First-principles data

Q: What does vdW-DF-cx give for Sn₂S₂SeTe (P3m1, #156) (-0.5% uniaxial strain parallel to [1-100])?
A: The volume is 25.8 A^3/atom.

Task: estimate the PBEsol result for ZnCd₂S₃ (P6₃mc, #186).
Answer: volume 22.8 A^3/atom

Task: estimate the PBEsol result for SrCl₄ (P-1, #2).
Answer: volume 29.0 A^3/atom

Q: What does MACE-MPA-0+D3(BJ) (machine-learned potential) give for AlGa₂In₂As₅ (Imm2, #44)?
A: The volume is 25.1 A^3/atom.

Q: What does LDA give for GaCl₂I (P-1, #2) (at a pressure of 2 GPa)?
A: The volume is 26.2 A^3/atom.

Q: What does r2SCAN+D3(BJ) give for Zn₃CdSiO₆ (R3m, #160)?
A: The volume is 11.2 A^3/atom.

Q: What does HISS+SOC give for SnPtY (P6₃mc, #186)?
A: The volume is 21.8 A^3/atom.

Q: What does HISS give for La₂CaSiN (P4/mmm, #123)?
A: The volume is 24.0 A^3/atom.

Q: What does PBEsol give for half-Heusler SnCoTa?
A: The volume is 17.0 A^3/atom.

Task: estimate the HSE06 result for AlCdCrF₆ (P312, #149).
Answer: volume 16.4 A^3/atom

Q: What does PET-OMAD-S (machine-learned potential) give for AlGaB₂N₄ (Amm2, #38) ((001) biaxial strain, ε = -1.6%)?
A: The volume is 8.0 A^3/atom.

Q: What does SevenNet-0 (machine-learned potential) give for SrCu3Si2 (P6/mmm)?
A: The volume is 16.3 A^3/atom.

Q: What does rigid-ion Morse (force field) give for ZnMg₂O₃ (I4/mmm, #139) (+0.8% uniaxial strain parallel to [001])?
A: The volume is 9.4 A^3/atom.

Q: What does MACE-MPA-0 (machine-learned potential) give for SnPbMg₂S₄ (P2/m, #10)?
A: The volume is 22.0 A^3/atom.

Q: What does HSE06 give for AuK₂F (R-3m, #166)?
A: The volume is 27.4 A^3/atom.

Q: What does r2SCAN give for InAu₅F₈ (I-4m2, #119)?
A: The volume is 14.6 A^3/atom.

Task: estimate the PBEsol result for CaOs2As2 (I4/mmm).
Answer: volume 17.9 A^3/atom

Q: What does PET-OMat-S (machine-learned potential) give for Al₂GaInN₄ (P-42m, #111) ((001) biaxial strain, ε = -1%)?
A: The volume is 12.0 A^3/atom.

Task: estimate the SevenNet-l3i5 (machine-learned potential) result for GaBeB (F-43m, #216).
Answer: volume 10.3 A^3/atom

Q: What does r2SCAN give for Ru2N (Pnnm)?
A: The volume is 11.5 A^3/atom.

Q: What does MACE-MPA-0 (machine-learned potential) give for Sc₃LaS₄ (Pm-3m, #221) ((001) biaxial strain, ε = +1.5%)?
A: The volume is 20.8 A^3/atom.

Task: estimate the PET-OMat-S (machine-learned potential) result for Ba2LaRuO6 (R-3) (+2% uniaxial strain along [11-20]) (remark: not the ground state).
Answer: volume 16.1 A^3/atom
When unstrained Ba2LaRuO6 (P-1) is measured, the volume is 15.59 Å³/atom (diffraction).

Task: estimate the PBEsol result for PtTa (Amm2, #38).
Answer: volume 16.3 A^3/atom

Q: What does HSE06 give for γ-tungsten trioxide (at a pressure of 5 GPa)?
A: The volume is 12.4 A^3/atom.
Experimentally, WO3 (P21/c) at ambient pressure has a volume of 13.24 Å³/atom (diffraction).

Task: estimate the r2SCAN result for WV₃Si₂C₂ (P3m1, #156).
Answer: volume 11.6 A^3/atom

Task: estimate the r2SCAN result for GaInMgTe₂S₂ (P1, #1).
Answer: volume 28.8 A^3/atom

Q: What does HSE06 give for Ba3SrAg4S6 (Cm)?
A: The volume is 25.2 A^3/atom.

Task: estimate the r2SCAN result for Al₂GaScN₄ (P3m1, #156).
Answer: volume 11.7 A^3/atom

Task: estimate the r2SCAN result for SnCdPAs (R3m, #160).
Answer: volume 27.2 A^3/atom

Task: estimate the rMS-RPBEl result for AgSr₂As (R-3m, #166).
Answer: volume 36.2 A^3/atom

Task: estimate the PBEsol result for Cd2SSe (R3m) (-3% biaxial strain in the (0001) plane).
Answer: volume 25.6 A^3/atom

Task: estimate the r2SCAN+D3(BJ) result for ZrSn₂Se₆ (R-3, #148).
Answer: volume 26.5 A^3/atom